{"compound": "LaAg2Al2", "space_group": "No. 139", "method": "LAK", "volume [Å³ per atom]": 22.6}
{"compound": "Mg3HgSe4", "space_group": "P-43m", "method": "DFT-PBEsol", "volume [Å³ per atom]": 26.8}
{"compound": "TiSi2C3", "space_group": "P3m1", "system": "at 20 GPa", "method": "TM", "volume [Å³ per atom]": 10.3}
{"compound": "SrCa5O6", "space_group": "C2/m", "system": "-0.5% biaxial strain in the (001) plane", "method": "DFT-PBEsol", "volume [Å³ per atom]": 14.0}
{"compound": "δ′-Ti2N", "space_group": "No. 141", "method": "hybrid DFT (HSE06)", "volume [Å³ per atom]": 12.4, "experiment": "volume 12.58 Å³/atom (diffraction)"}
{"compound": "Zr4SSe7", "space_group": "P3m1", "method": "r2SCAN+D3(BJ)", "volume [Å³ per atom]": 25.2}
{"compound": "Zn4SSe2Te", "space_group": "No. 160", "method": "DFT (r2SCAN)", "volume [Å³ per atom]": 23.3}
{"compound": "Be3ZnS3Se", "space_group": "No. 160", "method": "DFT (LDA)", "volume [Å³ per atom]": 15.7}
{"compound": "ZnLa2N2", "space_group": "No. 139", "method": "DFT (r2SCAN)", "volume [Å³ per atom]": 18.1}
{"compound": "Cu3ScAl2O6", "space_group": "No. 12", "method": "PET-OMAD-S (machine-learned potential)", "volume [Å³ per atom]": 10.7}
{"compound": "CdTa2O6", "space_group": "No. 12", "method": "MACE-MPA-0 (machine-learned potential)", "volume [Å³ per atom]": 13.9}
{"compound": "Y2AlN3", "space_group": "Immm", "method": "PBE0+SOC", "volume [Å³ per atom]": 12.6}
{"compound": "WAl2", "space_group": "No. 63", "method": "MS-B86bl", "volume [Å³ per atom]": 15.1}
{"compound": "Ta3AgAu", "space_group": "No. 107", "method": "DFT-PBEsol", "volume [Å³ per atom]": 17.2}
{"compound": "TiPt2In", "space_group": "No. 123", "method": "SOGGA", "volume [Å³ per atom]": 16.3}
{"compound": "ZrMg2Ga", "space_group": "I4/mmm", "method": "HSEsol", "volume [Å³ per atom]": 20.1}